DFT results

compound & space group & case & functional & remark & result & experiment \\
\hline
trigonal InGaAs$_{2}$ & #156 & neutral gallium vacancy (VGa), 36-atom cell, from the pure elements & MACE-MPA-0 (machine-learned potential) & - & ΔE$_{f}$ 2.08 eV & - \\
tetragonal ScTaMnCo(110) slab & #99 & 10.8 Å film & DFT (PBEsol) & doubtful & DOS near E$_{F}$ (about ±0.2 eV) 1.121 states/eV per atom & - \\
orthorhombic CaCl$_{2}$(010) slab & #58 & 12.8 Å film & r2SCAN meta-GGA & - & surface energy 0.32 J m⁻² & - \\
alpha-LiAlO2 & R-3m & - & TPSS & doubtful: it includes the strain energy of another functional's geometry & E$_{form}$ -2.83 eV per atom & LiAlO2 (P41212): formation enthalpy -1190 kJ/mol, or -3.08 eV/atom (298 K, Kubaschewski's thermochemical tables) \\
Cd2SSe & R3m & (11-20) surface, 4.2 Å film & DFT (PBEsol) & - & electron affinity χ 3.84 eV & - \\
trigonal Au$_{3}$AgIn(11$\bar{2}$0) slab & #156 & 9.2 Å film & DFT (PBE) & - & surface energy 0.62 J m⁻² & - \\
rhombohedral GdGa$_{3}$O$_{6}$ & #146 & - & DFT-LDA & - & conduction-band effective mass 0.30 mₑ & - \\
monoclinic LaLuF$_{6}$ & #10 & - & PBE0 & - & calculated largest energy gap near the Fermi level 9.825 eV; calculated HOMO-LUMO energy gap ΔE$_{HL}$ 9.825 eV & - \\
orthorhombic WPtPd & #44 & - & DFT (PBEsol) & - & DOS near E$_{F}$ (about ±0.2 eV) 0.563 states/eV per atom; ⟨v$_{F}$⟩ 5.124 10⁵ m/s & - \\
cubic Si$_{4}$GeC$_{3}$ & #215 & nitrogen on the germanium site (NGe), 1 in 4 & BLYP & doubtful: it includes the strain energy of another functional's geometry & substitutional energy -3.91 eV & - \\
rhombohedral SnGe & #160 & - & AM05+SOC & doubtful: it includes the strain energy of another functional's geometry & E$_{form}$ 0.09 eV per atom & - \\
triclinic Ge$_{2}$Se$_{3}$S & #1 & - & HSE06 hybrid DFT & doubtful: it includes the strain energy of another functional's geometry & GeSe$_{2}$–GeS$_{2}$ mixing energy (Fdd2 endmembers as reference) 3.846 meV/atom & - \\
MnP-type ZrTe & Pnma & - & DFT (PBE) & - & a 7.414 Å; unit cell dimension b 3.802 Å; c-axis lattice parameter 7.038 Å; crystal density 7.326 g/cc; avg. NN distance r$_{NN}$ 2.893 Å; minimum nearest-neighbour distance 2.893 Å & a = 7.391, b = 3.772, c = 6.943 Å (293 K, diffraction, on the paper's own axes) \\
Ra & - & (110) film, about 11 Å thick, with Mo for the outermost Ra & r2SCAN meta-GGA & - & work function φ 3.56 eV & - \\
CoSi & - & slab model of the (001) surface, about 9 Å thick, with Ru for the outermost Co & DFT-LDA & - & work function φ 4.69 eV & - \\
trigonal Sn$_{2}$SiGe$_{3}$(11$\bar{2}$0) slab & #156 & 8.4 Å film, hydrogen-capped & PBE+D3 & doubtful: it includes the strain energy of another functional's geometry & surface formation energy with respect to the bulk and H$_{2}$ molecules 0.373 J m⁻² & - \\
monoclinic MgHgZn$_{4}$O$_{6}$ & #8 & - & SevenNet-l3i5 (machine-learned potential) & - & aggregate shear-wave velocity V$_{S}$ 2.226 km/s; elastic-constant Debye temperature T$_{D}$ 315.9 K & - \\
trigonal InGaSb$_{2}$(11$\bar{2}$0) slab & #156 & 9.1 Å film & PET-OMat-S+D3(BJ) (machine-learned potential) & - & surface energy 0.52 J m⁻² & - \\
tetragonal La$_{6}$In$_{8}$GaGe & #87 & - & PET-OMAD-S (machine-learned potential) & - & V/N 27.5 Å³ per atom & - \\
ScInAl2O6 & R3 & - & MACE-MPA-0 (machine-learned potential) & - & bulk modulus B$_{0}$ 170 GPa & - \\
trigonal CdZn$_{5}$S$_{3}$O$_{3}$ & #156 & - & r2SCAN meta-GGA & - & V/N 16.3 Å³ per atom & - \\
Ga2NP & P3m1 & (11-20) surface, 3.6 Å film & DFT (PBEsol) & doubtful: it includes the strain energy of another functional's geometry & surface energy 0.42 J m⁻² & - \\
face-centered cubic Co(111) slab & - & 16.2 Å film & DFT (PBE) & - & DOS near E$_{F}$ (about ±0.2 eV) 1.063 states/eV per atom; spin polarisation in the vicinity of the Fermi level -71.65 %; highest spin moment of any atom 1.733 Bohr magnetons & - \\
trigonal CdZnSSe(11$\bar{2}$0) slab & #156 & 4.1 Å film & PBE0@PBE & - & electron affinity χ 3.07 eV & - \\